DFT results

[r2SCAN] TiMo2Si2C5 (space group P3m1, #156): mean atomic volume = 11.9 Å³ per atom
[WC] Tl2PdF3Br (space group Amm2): mean atomic volume = 21.8 Å³ per atom
[PET-OMat-S (machine-learned potential)] WMoRuCo5 (space group C2, #5): mean atomic volume = 12.0 Å³ per atom
[SevenNet-l3i5 (machine-learned potential)] SrRuTeO6 (space group P312): mean atomic volume = 14.7 Å³ per atom
[r2SCAN] Nb12InAl3 (space group Pmmm, #47): mean atomic volume = 17.7 Å³ per atom
[PBEsol] NbVRu3Pb2 (space group R3m, #160): mean atomic volume = 17.2 Å³ per atom
[PET-OMAD-S+D3(BJ) (machine-learned potential)] CH3N3O2S (space group P-1, #2), +3% uniaxial deformation along [001]: mean atomic volume = 11.1 Å³ per atom [experimental value: unstrained CH3N3O2S (P-1): volume 11.45 Å³/atom (120 K, diffraction)]
[r2SCAN] In3Al2N4Sb (space group R3m, #160), under 4.5 GPa: mean atomic volume = 16.0 Å³ per atom